First-principles data

According to PBEsol+SOC, DyHg (Pm-3m) has a D(E) averaged from about 0.2 eV below to about 0.2 eV above EF of 4.107 states/eV per atom, a maximum spin magnetic moment on a single atom of 4.420 μB and a maximum on-site orbital magnetic moment (absolute value) of 3.308 μB. According to r2SCAN meta-GGA, cubic Ag₃Pt (Pm-3m) has a spectral reflectance at 589 nm of 62.02 %, a refractive index n (λ = 589 nm) of 1.778, a k (589 nm) of 3.318, a refractive index n (λ = 193 nm) of 1.176 and a k (193 nm) of 1.331. At the PBEsol+DMFT level, a (110)-cut slab of MnTlCs₂Cl₆ (~8 Å thick, indexed on the ordered crystal's axes, outermost Cl replaced by I) shows a max. long-lived d moment (PM state) of 4.489 μB and a highest instantaneous on-site magnetic moment of the d electrons of 4.555 μB. According to r2SCAN+D3(BJ)-ATM, a nanosheet of monoclinic MoNbS₂Se₂ (Cm) (1 ML) (remark: doubtful) has a WF of 5.7 eV. At the DFT (PBEsol) level, a copper substitutional on platinum (4-fold site) in tetragonal Al₄AuPt₃Y₂ (P-4m2) (1/12 substitution) shows a substitutional energy of 1.4 eV. According to DFT-LDA, monoclinic MnCaCl₄ (P2/m) has a maximum spin magnetic moment on a single atom of 4.790 μB. At the optB88-vdW level, a bismuth substitutional on platinum in hexagonal In₂Pt₃ (P6₃/mmc) (1/24 substitution) shows a D(E) averaged from about 0.4 eV below to about 0.4 eV above EF of 0.292 states/eV per atom. At the PET-OMat-S (machine-learned potential) level, cubic ordered Mg₀.₅Zn₀.₅Pt₃ (Fm-3m) shows an incompressibility of 188 GPa. According to DFT-LDA, tetragonal TiZrHf₂Ba₄S₁₂ (I4mm) has a heat of formation of -1.9 eV/atom. According to DFT (PBEsol), the (110) surface of cubic LuRbFr₂F₆ (Fm-3m) (13.6-Å-thick slab) has an ionization potential (IP) of 6.3 eV. According to r2SCAN meta-GGA, the (001) surface of TiTaO4 (P2/c) (5.0 Å film) has an ionization potential (IP) of 4.2 eV. As measured, TaTe4 (P4/mcc) has a = 6.515, c = 6.811 Å (X-ray diffraction). At the r2SCAN meta-GGA level, tetragonal TaTe₄ (tantalum tetratelluride) (P4/mcc) shows a unit cell dimension a of 6.625 Å, a c-axis length of 6.920 Å, a volumetric mass density of 7.559 g/cm3, an average distance from each atom to its closest neighbor of 2.891 Å and an average distance from Te to its 5 nearest neighbors of 3.065 Å. At the PBEsol+DMFT level, Cs2NiP2S6 (P21/c) shows a max. long-lived d moment (PM state) of 1.828 μB and a highest instantaneous on-site magnetic moment of the d electrons of 1.886 μB. At the r2SCAN meta-GGA level, the (10-10) surface of trigonal AuPdSb₂ (P-3m1) (14.7-Å-thick slab) shows an E_surf of 0.6 J/m2. When SnS (Pnma) is measured, the electron affinity is 3.65 eV (single crystal, 300 K, XPS and IPES). At the MVS level, the (001) surface of tetragonal SnS (tin monosulfide) (P4/nmm) (23.0-Å-thick slab) shows an EA of 3.5 eV. According to HSE06 hybrid DFT, the (100) surface of orthorhombic Al₄AgNiCo₂ (Cmmm) (15.1-Å-thick slab) has a WF of 3.9 eV. At the HSE12+SOC level, a neutral C vacancy (next to 2 Nb, 3 Ta and 1 Ti) in Ta3Nb2TiC6 (P-1) (24-atom cell) shows a D(E) averaged from about 0.4 eV below to about 0.4 eV above EF of 0.237 states/eV per atom. At the BEEF-vdW level, the (100) surface of tetragonal Lu₂MgGe₂ (P4/mbm) (7.1-Å-thick slab) (remark: doubtful: it includes the strain energy of another functional's geometry) shows an E_surf of 1.4 J/m2. As measured, undoped PbHfO3 (perovskite, Pbam) has a band gap of 3.4 eV (optical measurement). At the mBEEF level, a neutral vacancy on the lead sublattice in orthorhombic PbHfO₃ (lead hafnate) (Ima2) (30-atom simulation cell) shows a calculated maximum gap around the Fermi energy of 1.905 eV and a calculated HOMO-LUMO gap of 1.293 eV. According to PET-MAD-S 1.6 (machine-learned potential), a neutral vacancy on the copper sublattice in rhombohedral Cu₂Pt₇Ba₃ (R-3m) (relative to the pure elements, supercell of 36 atoms) has a formation energy E_f of 0.9 eV. At the r2SCAN meta-GGA level, a neutral O interstitial in ScRhNi2B (P4/mmm) (30-atom cell) shows a largest displacement magnitude among host-lattice atoms of 0.303 Å. According to DFT-LDA, the (010) surface of orthorhombic Pt₂Mg₅Ba (Immm) (12.2-Å-thick slab) has a WF of 3.3 eV. At the MS1 level, tetragonal SnMgNa₂Se₄ (I-4) shows an average electron effective mass of 0.33 mₑ. According to MACE-MPA-0 (machine-learned potential), monoclinic Sn₂Ge₄Te₃S₃ (Pm) (remark: doubtful: it relaxed to a cell whose proportions differ from the given one's by over 8%) has a heat of formation of -0.2 eV/atom. At the optB88-vdW level, a neutral K interstitial in KNiIrCl6 (P312) (27-atom cell, from the pure elements) (remark: doubtful: it includes the strain energy of another functional's geometry) shows a formation energy E_f of -2.0 eV. According to TASK, V substituting for Ti in a sheet of TiBr2 (25% V) (remark: doubtful: the cells may be in different spin or electronic states, so their differences needn't come from the stated change) has an ionization potential (IP) of 4.0 eV. According to AM05, tetragonal CuPd₁₂Sb₃ (P4/mmm) has a D(E) averaged from about 0.4 eV below to about 0.4 eV above EF of 0.541 states/eV per atom. At the HSE06 hybrid DFT level, the (100) surface of PdZn3 (I4/mmm) (9.4 Å film) shows a calculated band gap of 0.0 eV. At the MACE-MPA-0+D3(BJ) (machine-learned potential) level, SrTl2O2 (R-3m) shows a volume of 22 Å³ per atom. According to r2SCAN meta-GGA, the (11-20) surface of rhombohedral MoZr₂HfC₄ (R3m) (6.5-Å-thick slab) has a WF of 3.2 eV. According to HISS, a neutral barium self-interstitial in monoclinic Ba₄SbS₂ (P2₁/m) (28-atom simulation cell) has a D(E) averaged from about 0.4 eV below to about 0.4 eV above EF of 0.422 states/eV per atom. According to DFT-LDA, the (010) surface of orthorhombic Hg₂MgTe₃ (Imm2) (13.8-Å-thick slab) has an EA of 4.7 eV.